Calculated properties

HSEsol gives HgMg3STe3 [Amm2] a computed Eg^dir of 1.272 eV.
HSE06 gives Bi2Ge2O7 [C2/m] a computed energy gap of 3.15 eV.
LDA gives Ge3Se4O2 [P1] (biaxially strained by -2.4% in the (010) plane) a volume per atom of 21.4 Å³ per atom.
r2SCAN+D3(BJ)-ATM gives CdHg3Te4 [R3m] a volume per atom of 34.9 Å³ per atom.
HSE06+D3 gives SiSeS [P2_1] a volume per atom of 25.9 Å³ per atom.
GAM predicts that Ag4Al [Immm] has a DOS near EF (about ±0.2 eV) of 0.271 states/eV per atom.
r2SCAN predicts that MgCdHg2S4 [Cm] has a lowest zone-center optical phonon frequency (negative if imaginary) of 23.40 cm^-1.
r2SCAN-L gives Hf2ZrLiN [P4/mmm] a formation energy per atom of -0.59 eV per atom.
PET-OMat-S (machine-learned potential) gives MgYZn2In [I-4m2] a volume per atom of 21.3 Å³ per atom.
PBEsol predicts that Ti3TaAl4 [C2] has a volume per atom of 16.0 Å³ per atom.
SCAN+rVV10 predicts that Na2MnSnS4 [I-4] (biaxially strained by +3% in the (001) plane) has a magnetization M of 0.00 Bohr magnetons per atom.
HSE06 predicts that CaAuSi3 [I4mm] has a DOS near EF (about ±0.2 eV) of 0.202 states/eV per atom.
PET-OMat-S (machine-learned potential) gives PbGe5 [P3m1] a single-crystal elastic constant C44 of 25.75 GPa, a νH of 0.255, a longitudinal wave velocity of the polycrystalline aggregate of 3.773 km/s, an isotropic aggregate VS of 2.164 km/s and an elastic Debye temperature θD of 238.4 K.
r2SCAN gives MgInP [P3m1] a formation energy per atom of -0.32 eV per atom.
PBEsol gives wurtzite-derived Mg2PN3 (biaxially strained by +2% in the (100) plane) a lowest zone-center optical phonon frequency (negative if imaginary) of 218.5 cm^-1, a mean electronic dielectric constant ε∞ of 4.339 and a n∞ (orientational average) of 2.083.
HSE03 gives Sr2PI [P-3m1] a computed energy gap of 2.00 eV.
r2SCAN gives Sn4SiGe5 [R3m] (at 1 GPa) a DOS near EF (about ±0.2 eV) of 0.071 states/eV per atom.
HSE06 predicts that hexagonal CdTe (shear strain of +3% between the [11-20] and [1-100] directions) has a computed energy gap of 1.48 eV. When CdTe (P63mc) is measured, the band gap is 1.47 eV (film, UV-Vis absorption).
PBEsol predicts that Sr9P5N [Cm] has a formation energy per atom of -0.95 eV per atom.
PBEsol predicts that CuGeP2 [I-42d] (biaxially strained by +1% in the (001) plane) has a lowest zone-center optical phonon frequency (negative if imaginary) of 97.19 cm^-1.
r2SCAN predicts that CdHgSSe [Pmm2] has a lowest zone-center optical phonon frequency (negative if imaginary) of 26.26 cm^-1, a direction-averaged lattice contribution to the thermal conductivity at room temperature of 1.167 W m⁻¹ K⁻¹ and an average κL at room temperature (isotopically pure) of 1.176 W m⁻¹ K⁻¹.
PET-OMat-S (machine-learned potential) predicts that LaAu5 [P6/mmm] has a GH of 20.23 GPa, a Young's modulus (Voigt–Reuss–Hill average) of 57.05 GPa, a single-crystal elastic constant C11 of 144.6 GPa, a single-crystal elastic constant C12 of 95.97 GPa, a single-crystal elastic constant C13 of 80.70 GPa and a single-crystal elastic constant C33 of 145.8 GPa.
PBEsol predicts that Ga3AlAs2Sb2 [P3m1] has an a-axis length of 4.157 Å, a c of 13.68 Å, a density ρ of 5.107 g cm⁻³, a mean nearest-neighbour distance of 2.519 Å, a shortest Sb nearest-neighbour distance of 2.588 Å and a first-shell Sb bond distance (max.) of 2.656 Å.
HSE06 predicts that In4Al3P4Bi3 [R3m] (using the In4Al3P4Sb3 cell parameters) has a computed energy gap of 0.00 eV.